Computed values

At the MS2 level, HfZrN2 (hafnium zirconium nitride) [P3m1] shows an electronic density of states near the Fermi level (within about 0.4 eV) of 0.256 states/eV per atom.
At the PBEsol level, ZnSiO3 [C2/m] (-0.75% uniaxial strain along [010]) (remark: doubtful) shows a hole effective mass (harmonic mean over directions) of 1.185 mₑ.
According to PBEsol, Co1 Ge1 Li2 O4 [P2/m] (+2% uniaxial deformation along [010], cell otherwise fixed) has an average nearest-neighbor distance of 1.986 Å, a shortest Ge nearest-neighbour distance of 1.876 Å and a longest Ge–neighbour distance in the first coordination sphere of 1.976 Å.
As measured, MgSnN2 (alloy, Fm-3m) has a band gap of 2.3 eV. At the revTPSS level, magnesium tin nitride [P3m1] shows a calculated band gap of 0.0 eV.
At the HSE06@PBE level, CdZn2S3 (cadmium zinc sulfide) [P3m1] shows a calculated band gap of 2.7 eV.
According to HSE06, Sc3In2N5 (scandium indium nitride) [I4/mmm] ((001) biaxial strain, ε_∥ = +1.5%, ε_⊥ = 0) (remark: doubtful: the k-points may have missed a band edge, or a crossing of bands) has a calculated band gap of 1.5 eV.
According to PBEsol, WRuN2 (tungsten ruthenium nitride) [Cc] has a ⟨d⟩ from the Ru site to its 6 NNs of 2.266 Å.
At the PBE level, an isolated sheet of S1 Se1 Sn1 Zn1 (+2% in-plane uniaxial strain perpendicular to the shortest lattice vector) (remark: doubtful: it relaxed to a cell whose proportions differ from the given one's by over 8%) shows a calculated band gap of 0.9 eV.
At the PBE level, CoNi4Si10 [R-3m] shows an electronic density of states near the Fermi level (within about 0.4 eV) of 0.238 states/eV per atom.
At the LDA+U level, Ba1 Li1 O6 Pr1 Te1 [F-43m] (remark: doubtful) shows a magnetic moment per atom of 0.2 Bohr magnetons per atom.
At the PBEsol level, Mo3 S7 Se1 W1 [P3m1] ((0001) biaxial strain, ε_∥ = +2%, ε_⊥ = 0) (remark: doubtful: the gap is so narrow that the bands may be inverted) shows an electron band mass of 0.62 mₑ.
As measured, SnF2 (P212121) has a volume of 18.11 Å³/atom (diffraction). According to PET-OMAD-S (machine-learned potential), tin difluoride [Fm-3m] has an atomic volume of 16 Å³/atom.
According to r²SCAN, Ta2WNbP4 (tantalum tungsten niobium phosphide) [P3m1] has an electronic density of states near the Fermi level (within about 0.2 eV) of 0.283 states/eV per atom.
At the PBE level, TiSiC2 [P63mc] shows an atomic volume of 12 Å³/atom.
At the vdW-DF2 level, VW2NbS8 (vanadium tungsten niobium sulfide) [P3m1] (remark: doubtful: the average over energy may be far from the value at the Fermi level itself, and can even change the other way) shows an electronic density of states near the Fermi level (within about 0.4 eV) of 0.295 states/eV per atom and a degree of spin polarisation around E_F of -14.19 %.
At the Stillinger-Weber (force field) level, a sheet of MoSTe (+2% biaxial strain in its plane) (remark: without LO-TO splitting) shows a highest Γ-point phonon frequency of 481 cm⁻¹.